We ran DFT (PBEsol) on Al2GaBNP3 (Amm2) and found that its lattice constant a is 3.476 Å, its lattice constant b is 7.090 Å and its lattice constant c is 10.08 Å.

When the (110) surface of Ta2O5 (Cmmm) (3.7 Å film) is calculated with DFT (PBEsol), the surface energy is 0.6 J/m2.

When the (110) facet of NiCuAl2 (P4/mmm) (4.1 Å thin film) is calculated with DFT (PBEsol) (remark: doubtful: it includes the strain energy of another functional's geometry), the surface energy is 1.6 J/m2.

We ran DFT (PBE) on the (010) facet of LiC (Immm) (12.0 Å thin film) and found that its electron affinity is 3.5 eV.

We ran HSE06@PBE on the (001) facet of ordered Si0.5Ge0.5 (C2/m) (H-capped slab of thickness 20.1 Å) and found that its theoretical smallest direct gap is 1.653 eV.

We ran DFT (PBE) on Ga3PAsSb (Cm) and found that its shear modulus (Hill average) is 38.60 GPa, its Young's modulus (Hill average) is 94.79 GPa, its Poisson's ratio (Hill average) is 0.228, its Vickers hardness (empirical estimate) is 5.829 GPa, its longitudinal speed of sound in a polycrystal is 4.720 km/s and its transverse speed of sound in a polycrystal is 2.803 km/s.

When the (101) surface of L10 NiFe (P4/mmm) (10.1 Å film) is calculated with DFT (PBEsol), the surface energy is 2.5 J/m2.

In the lab, Co (cubic close-packed (fcc), nanocrystalline, Fm-3m) shows an ordered moment of 1.8 μB (film, 21.6 nm, for Co, 300 K, SQUID magnetometry). We ran revPBE on fcc Co and found that its density of states within about 0.2 eV of the Fermi level is 1.166 states/eV per atom, its mean Fermi velocity is 3.753 10⁵ m/s, its spin polarisation near the Fermi level is -73.72 % and its largest spin moment on one atom is 1.646 μB.

We ran DFT (PBE) on Cs4H4Se3SO16 (P1) and found that its volume is 19 Å³/atom.

We ran MACE-MPA-0 (machine-learned potential) on the (11-20) facet of ordered Sc0.5Ga0.5N (R-3m) (6.2 Å thin film) and found that its surface energy is 1.7 J/m2.

When a neutral vacant N site (site 2 of 2) in HfTaN2 (Amm2) (36-atom cell, μi = μi(pure element)) is calculated with r2SCAN meta-GGA (remark: doubtful: it includes the strain energy of another functional's geometry), the formation energy is 3.1 eV.

We ran DFT (PBEsol) on the (001) facet of monoclinic ZrO2 (5.3 Å thin film) and found that its ionization energy is 7.1 eV.

We ran DFT (PBEsol) on the (110) facet of Zr5Te4 (I4/m) (15.2 Å thin film) and found that its density of states within about 0.2 eV of the Fermi level is 0.570 states/eV per atom.

We ran DFT (PBE) on the (010) facet of CoNiSi2 (Pmc21) (11.5 Å thin film) and found that its density of states within about 0.2 eV of the Fermi level is 0.498 states/eV per atom.

We ran MACE-MPA-0 (machine-learned potential) on TiGe2O6 (C2) and found that its shear modulus (Hill average) is 19.80 GPa, its Young's modulus (Hill average) is 46.78 GPa, its highest zone-centre vibration of the computed cell is 862.0 cm⁻¹ and its energy of mixing from GeO2 and TiO2 in the P3121 structure is -8.201 meV/atom.

We ran r2SCAN meta-GGA on the (110) facet of ordered W0.5Mo0.5N (Pmm2) (9.1 Å thin film) and found that its surface energy is 1.8 J/m2.

When RuNiSi2 (Pmn21) is calculated with PET-OMat-S (machine-learned potential), the lowest optical phonon at the zone centre (negative if imaginary) is 124.0 cm⁻¹.

When a W-for-Mo substitution (site 2 of 2) in Mo3VS8 (Imm2) (site fraction 1/6) is calculated with SevenNet-0 (machine-learned potential) (remark: doubtful: it includes the strain energy of another functional's geometry), the substitution energy is 0.0 eV.

We ran DFT (PBE) on NaLi2CuTiSe4 (P-42m) and found that its highest zone-centre vibration of the computed cell is 393.1 cm⁻¹.

We ran r2SCAN+D3(BJ) on SnSSe (C2/m) and found that its volume is 25 Å³/atom.

As measured, WSi2 (hexagonal, P6222) has a band gap of 0.4 eV (film, from temperature dependence of resistivity, resistivity versus temperature). We ran DFT (PBE) on the (110) surface of tetragonal WSi2 (I4/mmm) (4.6 Å film) and found that its theoretical band gap is 0.0 eV.

We ran DFT (PBEsol) on an Au-for-Mg substitution in MgCu2 (R-3m) (1-in-8 doping, with -1.5% equibiaxial strain parallel to (111)) and found that its lattice constant a is 4.835 Å, its lattice constant c is 12.11 Å, its mean distance from the doped site to its 16 nearest neighbours is 2.871 Å and its change in volume per atom is -0.463 %.

We ran DFT-LDA on a sheet of ZrSeTe (P3m1) (4 layers) (remark: doubtful) and found that its work function is 5.2 eV.

We ran DFT-LDA on a sheet of ε-InSe (P-6m2) (1 layer) (remark: doubtful: it includes the strain energy of another functional's geometry) and found that its formation energy is -0.4 eV/atom.